HSEsol predicts that La4HfZr3O14 (space group R-3m) has a computed largest spacing between adjacent energy levels near the Fermi level of 5.553 eV and a computed ε(lowest unoccupied) − ε(highest occupied) of 5.553 eV. GGA-PBE predicts that WMoS3Se (space group P3m1) has a computed largest spacing between adjacent energy levels near the Fermi level of 0.866 eV and a computed ε(lowest unoccupied) − ε(highest occupied) of 0.866 eV. PBE0 gives a neutral As vacancy in AlAs (space group Pa-3) (32-atom cell) (remark: doubtful) a computed largest spacing between adjacent energy levels near the Fermi level of 0.578 eV and a cell spin magnetic moment of 1 μB. In experiments on undoped AlAs (F-43m), the band gap is 2.16 eV (approximate). HSE predicts that a neutral sulfur monovacancy (VS) in WSSe (space group P-3m1) (supercell size: 24 atoms) has a computed largest spacing between adjacent energy levels near the Fermi level of 0.907 eV and a computed ε(lowest unoccupied) − ε(highest occupied) of 0.907 eV. In experiments on WSSe (P3m1), the optical gap is 1.84 eV (film, 1 layer, photoluminescence band centre).